Simulation summary

At the r²SCAN+rVV10 level, CaMg2As2 (space group P-3m1) shows an E_form of -1.14 eV atom⁻¹.
According to DFT (PBE), Pt6Pb4B (space group R-3m) has a ρ of 14.89 g/cc, a formation energy ΔEcp relative to the most competing phases of 110 meV per atom, a cohesive energy of 4.78 eV atom⁻¹ and a Fermi-level density of states of 0.82 per eV per atom.
According to r2SCAN meta-GGA, PdCuZn2 (space group Pmmn) has an E_form of -0.33 eV atom⁻¹.
According to r2SCAN meta-GGA, SrRh2 (space group Fd-3m) has an E_form of -0.28 eV atom⁻¹.
According to r2SCAN meta-GGA, NbMoAs₂S₄ (space group #160) has an E_form of -0.77 eV atom⁻¹.
At the r2SCAN meta-GGA level, Ti₂SnN (space group #194) shows an atomic volume of 14.5 A^3/atom.
At the r2SCAN meta-GGA level, low-pressure Mg₃BN₃ shows an atomic volume of 12.4 A^3/atom. Experiment gives it a volume of 12.46 Å³/atom (diffraction).
According to r²SCAN+rVV10, the (0001) surface of HfNF (space group R-3m) has an ionization potential of 6.27 eV.
At the r²SCAN+rVV10 level, the (10-2) surface of WS3 (space group P21/m) shows a work function of 5.75 eV.
According to DFT (PBE), the (10-10) surface of NiAs-type IrSn (space group P63/mmc) has a work function of 4.41 eV.
According to r2SCAN meta-GGA, the (11-21) surface of Pt3P2 (space group P6/mmm) has a surface formation energy of 0.18 J/m2.
According to r²SCAN+rVV10, the (001) surface of Sc2Pt2Hg (space group Pmmn) has a work function of 4.07 eV.
According to r2SCAN meta-GGA, AlN: AlN with 1 B, 1 Sc and 1 H added, and 2 Al removed, in charge state −1, structure fa8b6c has a net change in energy since the start of -2.29 eV.
At the r2SCAN meta-GGA level, ThP2 (space group P21/m) shows a net magnetization of 0.00 μ_B/atom.
According to r2SCAN meta-GGA, ZrAs₂O₇ (space group #4) has a calculated bandgap of 4.81 eV.
According to r2SCAN meta-GGA, Cs6LaSc(AsO4)4 (space group P2/c) has an E_form of -2.17 eV atom⁻¹.